TaSiC2 in P-4m2 was studied in PBEsol, where its atomic volume equals 12.2 A^3/atom. rhombohedral Al5P3As2 in R3m was studied in PBEsol, where its ρ equals 2.928 g/cc, its nearest-neighbor distance averaged over all atoms equals 2.390 Å, its lattice parameter a equals 3.927 Å, its unit cell dimension c equals 48.10 Å and its ⟨d⟩ from the Al site to its 4 NNs equals 2.406 Å. A 2D form of MoS2 (+2% uniaxial strain along a shortest lattice vector) was studied in PBE, where its nearest-neighbor distance averaged over all atoms equals 2.407 Å, its z_max − z_min of the atomic positions equals 3.110 Å, its shortest S–X distance (X in the first shell) equals 2.407 Å, its distance from S to its farthest first-shell neighbor equals 2.425 Å and its transverse in-plane strain ε_trans equals -0.506 %. Within PBE+D3(BJ), monoclinic NiSbTe4 in P2/m (-0.8% uniaxial strain along [100]) is found to have a distance from Ni to its farthest first-shell neighbor of 2.637 Å. trigonal Zn5MgS4Te2 in P3m1 (+4.5% biaxial strain in the (0001) plane) was studied in GLLB-SC, where its directional harmonic mean hole mass ⟨1/mh*⟩⁻¹ equals 0.405 mₑ. Within r2SCAN, cubic AlSb is found to have a Hill-averaged Poisson ratio of 0.256, a Vickers hardness (empirical model) of 4.905 GPa, a polycrystalline longitudinal sound velocity of 4.861 km/s, a S-wave velocity of the polycrystalline material of 2.784 km/s and an elastic-constant Debye temperature TD of 298.1 K. In experiments on it, the Poisson's ratio is 0.268 (isotropic average of measured elastic constants), the Knoop hardness is 4 GPa, the longitudinal speed of sound is 4.91 km/s, the transverse speed of sound is 2.84 km/s and the Debye temperature is 292 K. Within PBE, rhombohedral MnCdAg2Cl6 in R3 is found to have a maximum site-projected spin moment of 4.301 Bohr magnetons. tetragonal Bi2Pd2Ba in P4/mmm was studied in PET-OMat-S (machine-learned potential), where its bulk elastic modulus equals 48 GPa. orthorhombic Ti3SrBa2O9 in Cmmm (-0.75% uniaxial strain along [001]) was studied in MACE-MPA-0+D3(BJ) (machine-learned potential), where its strain energy equals 0.566 meV atom⁻¹ and its σ (uniaxial, tension positive) equals -1.946 GPa. SnGe2SiO8 in P-1 was studied in HSE06@PBE, where its calculated bandgap energy equals 3.69 eV. Within PBEsol, a sheet of VMoS3Se (on the lattice of WMoS3Se) is found to have a calculated bandgap energy of 0.00 eV. cubic perovskite TiLaO3 (-2.4% biaxial strain in the (001) plane) was studied in r2SCAN+rVV10, where its atomic volume equals 11.8 A^3/atom. Experimentally, unstrained TiLaO3 (Pm-3m) has a volume of 12.05 Å³/atom (diffraction). trigonal ReTiS3Se in P3m1 (-1% biaxial strain in the (0001) plane) was studied in LDA, where its magnetization M equals 0.00 μB per atom. Within r2SCAN, orthorhombic PbMg2Se2S in Cmc21 is found to have an average electron effective mass of 0.95 mₑ. orthorhombic Zn2Hg2MgS5 in Imm2 was studied in r2SCAN, where its average electron effective mass equals 0.17 mₑ. Within optB88-vdW, hexagonal AlNb3C2 in P63/mmc (-2% biaxial strain in the (0001) plane) is found to have a density of electronic states g(E) within roughly 0.4 eV on either side of the Fermi level of 0.242 states/eV per atom.